According to r²SCAN+rVV10, MgBe₁₂C₅N₂ (R3̄m) has a compression modulus of 203 GPa.

At the the Wannier-Mott model (on r²SCAN's masses and permittivity) level, K₅LaBi₄Te₁₀ (C2/m) (remark: by the Wannier-Mott model) shows a calculated exciton binding energy Eb accounted for in the optical band gap of 0.05 eV.

According to r2SCAN, MoCoB (Pnma) has an atomic volume of 10 Å3/atom. Experiment gives it a volume of 10.39 Å³/atom (diffraction).

According to r²SCAN+rVV10, BeGaAlSbAsTe (P3m1) has an atomic volume of 25 Å3/atom.

At the r2SCAN level, FeCo3Ga2 (P4/mmm) shows a degree of elongation of the equilibrium particle shape of 1.05, an ECS flatness of 1, a weighted surface energy γ̄ (Wulff shape) of 1.97 J/m², a 5 nm particle formation energy of -0.019 eV/atom and a Wulff shape sphericity Ψ of 0.93.

According to HSEsol, ZnBe₂O₃ (I4̄m2) has a ΔHf of -2.4 eV/atom.

According to r2SCAN, Er₂Os₃Ir (P6₃/mmc) (remark: 4f levels left out) has a calculated band gap of 0.0 eV.

According to r2SCAN, La4CrTiRu2O12 (P21/c) has a calculated density of 7.09 g/cm^3 and an atomisation energy per atom of 6.44 eV/atom.

At the HSE06 level, AgHg₂GaS₄ (I4̄2m) shows a calculated minimum direct band gap of 1.19 eV.

At the PBEsol level, Sc₂AsSe (R3̄m) shows a net magnetization of 0.0 μB/atom.

According to the study of a defect (r²SCAN+rVV10, against HSE06's band edges), the H interstitial (Hᵢ) in AgGaTeS (Cc) has a formation energy of the defect with the Fermi level at mid-gap, under growth conditions that favour it of 1.61 eV.

At the r²SCAN+U level, GdCu₂O₄ (C2/c) shows a net magnetization of 0.0 μB/atom.

At the r2SCAN level, a (101̄4)-oriented surface of Zr₂Re₃Os (R3̄) shows a surface energy of 3.0 J/m².

According to r2SCAN, LuMoO3 (Pnma) has a calculated density of 8.94 g/cm^3, a decomposition energy (negative if stable) of 133 meV/atom and an atomisation energy per atom of 6.43 eV/atom.

According to r²SCAN+rVV10, a (001)-oriented surface of TiNb₂MoO₁₀ (P2₁/m) (remark: about 0.7 eV more on a face of like energy) has a semi-local DFT ionization potential (IP) of 7.84 eV and an electron affinity Eea calculated with a semilocal XC functional of 5.66 eV.

According to r2SCAN, Mo₆Os₇Ir₂N₃ (P6̄2m) has a ΔHf of -0.2 eV/atom.

According to HSE06, Be₄TeS₃ (Pmn2₁) has an atomic volume of 16 Å3/atom.

According to r²SCAN+U+rVV10, Sr₂NiF₆ (Pbca) has a compression modulus of 62 GPa.

According to r2SCAN, MnTcSi₁₄N₃₂ (P1̄) has a shear modulus of elasticity of 325 GPa and a Young's modulus E of 738 GPa.

According to an estimate of Ce³⁺'s light (r²SCAN+U ΔSCF and a learned potential's force constants, scaled to measurement), Li2LaAlO4 (P3121) has an estimated Ce³⁺ 5d–4f photoluminescence (PL) energy of 2.71 eV.

At the r2SCAN level, MgWSiO₆ (P312) shows a r2SCAN-calculated ε_inf of 4.98.

According to HSE06, CsZn₄Al₅Te₁₂ (P1) has a calculated band gap of 2.7 eV.

According to r²SCAN+D4, LiAg₅Br₆ (P3m1) (NSP calculation) has a ΔHf of -0.6 eV/atom.

According to r²SCAN+rVV10, Cs₈BaNi₅Te₁₀ (Cm) has a compression modulus of 24 GPa.

According to r2SCAN, TaMo₄Si (P4₂/mmc) has a compression modulus of 249 GPa.

At the r2SCAN level, Ti3MoSiB7 (Cmcm) shows a compression modulus of 263 GPa.

At the r2SCAN level, Co₃Ni₂BeGe₃ (P6₃/mcm) shows a calculated density of 8.62 g/cm^3, a decomposition energy (negative if stable) of 139 meV/atom, an atomisation energy per atom of 4.39 eV/atom and a Fermi-level density of states of 0.39 per eV per atom.

According to HSE06, Na₃LiBa₄Te₄F₄ (P4̄2m) has a calculated band gap of 3.6 eV.

According to HSE06, Gd8O11(O2) (P2/m) has a calculated minimum direct band gap of 5.06 eV.

At the r2SCAN level, Sc₄IrGa₁₂ (Im3̄m) shows a net magnetization of 0.0 μB/atom.

According to r2SCAN, RuIn₃ (P4₂/mnm) has a net magnetization of 0.0 μB/atom.

At the the study of a defect (r²SCAN, against HSE06's band edges, with one trapped carrier's self-interaction removed) level, Ge on the As site (GeAs) in CsAlAs₂Se₅ (P1) shows a formation energy of the dopant with the Fermi level at midgap of 0.83 eV.